Computed values

| Compound | Symmetry | System | Theory | Mean atomic volume [Å³/atom] | measured |
|---|---|---|---|---|---|
| NiRhF6 | R-3 | - | r2SCAN meta-GGA | 11.7 | - |
| CaIrCoSi₂ | I-4m2, No. 119 | - | r2SCAN meta-GGA | 15.8 | - |
| CaBiO3 | R3 | at 15 GPa | r²SCAN+D3(BJ)-ATM | 12.9 | - |
| MoAu5 | P2/m | - | r²SCAN+D3(BJ) | 17.3 | - |
| In₅N₂PAs₂ | R3m, No. 160 | (0001) in-plane biaxial strain of +2.4% | HSE06 hybrid DFT | 23.0 | - |
| Si | Ia-3, No. 206 | (111) in-plane biaxial strain of -0.5% | modified Tersoff (force field) | 18.0 | unstrained Si (Ia-3): volume = 18.26 Å³/atom (diffraction) |
| FrRbAg₂Te₂ | P-3m1, No. 164 | - | PET-MAD-S 1.6+D3(BJ) (machine-learned potential) | 35.9 | - |
| Nb2RuCo | P4/mmm | - | DFT (PBEsol) | 14.6 | - |
| CsYTe₂ | R3m, No. 160 | - | r2SCAN meta-GGA | 40.0 | - |
| W₂MoGeC₄ | P3m1, No. 156 | (11-20) in-plane biaxial strain of -1% | HSE03 | 12.3 | - |
| Mg₅ZnO₆ | P-4m2, No. 115 | at p = 6 GPa | PET-OMAD-S (machine-learned potential) | 13.8 | - |
| LaNiGe | I4₁md, No. 109 | - | PET-OMat-S (machine-learned potential) | 21.2 | - |
| VMnGa | I4mm | - | PET-OMat-S (machine-learned potential) | 12.9 | - |
| VMnAs | P4/nmm, No. 129 | - | PET-OMat-S (machine-learned potential) | 14.2 | volume = 14.97 Å³/atom (diffraction) |
| K2HSeI | P21/m | - | r2SCAN meta-GGA | 33.3 | - |
| CuAgZnSnS4 | I-4 | - | GAM | 22.9 | - |